Simulation summary

We ran N12 on Hg$_{7}$MgS$_{4}$Se$_{4}$ (P3m1) (-1.2% (11$\bar{2}$0) biaxial strain) and found that its strain-induced change in total energy is 1.816 meV atom⁻¹ and its mean in-plane stress σ$_{∥}$ (positive = tensile) is -0.836 GPa. We ran SevenNet-l3i5 (machine-learned potential) on OY$_{3}$Zr (Pm$\bar{3}$m) and found that its B$_{0}$ is 88 GPa. When CaZnGe (P63/mmc) is calculated with DFT-PBEsol, the DOS within ~0.2 eV of E$_{F}$ is 0.202 states/eV per atom, the shear modulus (VRH average) is 43.22 GPa, the Young's modulus E in the Hill approximation is 102.8 GPa, the elastic constant C$_{11}$ is 152.5 GPa, the elastic constant C$_{12}$ is 36.19 GPa and the elastic constant C$_{13}$ is 28.87 GPa. When Cd$_{2}$HgTe$_{4}$Zn (Cm) is calculated with WC, the computed lowest direct bandgap is 0.371 eV. When CCo$_{2}$LiRh (P4/mmm) is calculated with SevenNet-0 (machine-learned potential), the lowest zone-centre optic mode frequency (negative when imaginary) is -146.2 cm^-1. When MgZnBiSbN4 (Pc) is calculated with DFT (LDA) (remark: doubtful: the k-points may have missed a band edge, or a crossing of bands), the computed lowest direct bandgap is 1.503 eV. We ran DFT-PBEsol on Mg$_{2}$Nb$_{2}$Sc (I4/mmm) and found that its formation energy from the elements is 0.18 eV per atom. We ran r2SCAN+rVV10 on Zr5Ta (P-62m) and found that its DOS within ~0.2 eV of E$_{F}$ is 1.223 states/eV per atom. In experiments on unstrained HgO (Imm2), the volume is 16.13 Å³/atom (diffraction). When HgO (P3221) (-0.75% biaxial strain in the (10-10) plane) is calculated with r2SCAN+D3(BJ), the V/N is 16.1 A^3/atom. We ran DFT-r2SCAN on Ag$_{3}$AsS$_{4}$ (Pmn2$_{1}$) and found that its electron effective mass is 0.17 m₀. When CoRu$_{3}$Sc$_{2}$ (R$\bar{3}$m) (uniaxial [0001] strain of -1%) is calculated with WC, the net magnetic moment μ is 0.09 μ_B/atom. When Cd$_{2}$CuC$_{10}$N$_{4}$O$_{8}$H$_{14}$Cl$_{4}$ (P$\bar{1}$) is calculated with PET-OMat-S (machine-learned potential), the shear modulus (VRH average) is 6.39 GPa, the Young's modulus E in the Hill approximation is 16.82 GPa, the Poisson's ratio from the Hill-averaged bulk and shear moduli is 0.316, the longitudinal wave velocity of the polycrystalline aggregate is 3.292 km/s, the S-wave velocity of the polycrystalline material is 1.709 km/s and the Debye temperature Θ$_{D}$ from the average sound velocity is 240.9 K. When Cu2Si2U (I4/mmm) is measured, the volume is 15.75 Å³/atom (diffraction). When Cu$_{2}$Si$_{2}$U (P4/nmm) is calculated with PET-OMat-S (machine-learned potential), the V/N is 15.8 A^3/atom. We ran DFT-r2SCAN on CaNb$_{2}$O$_{8}$Ti (I$\bar{4}$m2) and found that its formation energy from the elements is -2.92 eV per atom. When BaCl$_{2}$HgO$_{2}$Pb (Cm) (in the unit cell of BaPbHgO$_{2}$Br$_{2}$) is calculated with DFT-r2SCAN, the B$_{0}$ is 20 GPa. We ran DFT-PBEsol on ScGaNb2O8 (P-1) (+4.5% biaxial strain in the (010) plane, other dimensions held) (remark: doubtful) and found that its electron effective mass is 1.92 m₀. We ran SevenNet-0 (machine-learned potential) on rhombohedral ErPtO2 (R-3m) and found that its V/N is 16.0 A^3/atom. When Co$_{7}$Ti (P$\bar{6}$m2) is calculated with DFT-r2SCAN (remark: doubtful), the elastic constant C$_{13}$ is 129.5 GPa, the elastic constant C$_{33}$ is 324.5 GPa, the elastic constant C$_{44}$ is 63.61 GPa, the largest atomic spin magnetic moment is 1.883 μ_B, the Poisson's ratio from the Hill-averaged bulk and shear moduli is 0.428 and the longitudinal wave velocity of the polycrystalline aggregate is 5.364 km/s. When O$_{9}$Pb$_{2}$SnZr$_{3}$ (P4/mmm) (in the unit cell of Pb$_{2}$SnTi$_{3}$O$_{9}$) is calculated with r2SCAN+rVV10, the hole effective mass (harmonic mean over directions) is 0.415 m₀. When AlHf$_{5}$Zn$_{2}$ (I4/mmm) (in the unit cell of Ti$_{5}$Zn$_{2}$Al) is calculated with DFT (LDA), the DOS within ~0.2 eV of E$_{F}$ is 0.709 states/eV per atom. We ran EAM (force field) on Al$_{5}$Co$_{2}$Pt (I4/mmm) (remark: doubtful: it relaxed to a cell whose proportions differ from the given one's by over 8%) and found that its B$_{0}$ is 139 GPa. When Be$_{2}$CuScTe$_{4}$ (I$\bar{4}$2m) (in the unit cell of Be$_{2}$CuGaTe$_{4}$) is calculated with DFT-r2SCAN, the elastic constant C$_{13}$ is 66.10 GPa, the elastic constant C$_{33}$ is 94.02 GPa, the elastic constant C$_{44}$ is 15.44 GPa, the Poisson's ratio from the Hill-averaged bulk and shear moduli is 0.400, the longitudinal wave velocity of the polycrystalline aggregate is 4.144 km/s and the S-wave velocity of the polycrystalline material is 1.691 km/s. As measured, unstrained CaAl2S4 (Fddd) has a band gap of 4.63 eV (single crystal, 300 K, optical energy gap). We ran DFT-HSE06 on CaAl2S4 (I422) (+0.8% uniaxial strain along [100]) and found that its computed band gap is 4.56 eV. When Cd2SnSiP4 (I-4) is calculated with DFT-r2SCAN, the V/N is 23.3 A^3/atom. We ran PBEsol+DMFT on RuSi$_{4}$Zr$_{4}$ (C2/m) (+3.6% [010]/[001] shear strain) and found that its computed band gap is 0.00 eV. When GeV (P2$_{1}$3) is calculated with DFT-PBEsol, the B$_{0}$ is 172 GPa. We ran DFT-r2SCAN on InNiPt$_{6}$ (P4/mmm) (+2% (100) biaxial strain) and found that its c-axis length is 8.005 Å, its ρ is 18.10 g cm⁻³, its ⟨d$_{NN}$⟩ is 2.718 Å, its min. In–1NN distance is 2.777 Å, its longest In bond length in the first coordination shell is 2.894 Å and its (100) out-of-plane strain is -2.750 %. When C$_{9}$H$_{3}$Cl$_{2}$NO$_{2}$S (C2/c) (under 4.5 GPa) is calculated with r2SCAN+D3(BJ), the electron effective mass is 3.20 m₀. We ran DFT-PBEsol on CoNi$_{9}$Pt$_{2}$ (P$\bar{3}$m1) (+1% (0001) biaxial strain) and found that its unit-cell parameter a is 5.088 Å, its c-axis length is 6.118 Å, its ρ is 11.83 g cm⁻³, its ⟨d$_{NN}$⟩ is 2.478 Å, its min. Co–1NN distance is 2.462 Å and its longest Co bond length in the first coordination shell is 2.544 Å. When O$_{4}$VW (I4$_{1}$md) (uniaxial [100] strain of +1.5%) is calculated with MACE-MPA-0 (machine-learned potential), the strain-induced change in total energy is 2.072 meV atom⁻¹ and the uniaxial stress (+ tensile, − compressive) is 3.764 GPa. We ran DFT-PBEsol on NbNiPt$_{2}$ (I4/mmm) (remark: without LO-TO splitting) and found that its ω$_{max}$(Γ) is 209 cm^-1. When LiVBr4 (P2/m) (spins up-up-down) is calculated with r2SCAN+rVV10, the largest atomic spin magnetic moment is 1.813 μ_B and the energy with respect to the calculation started from parallel spins is -2.152 meV per V atom.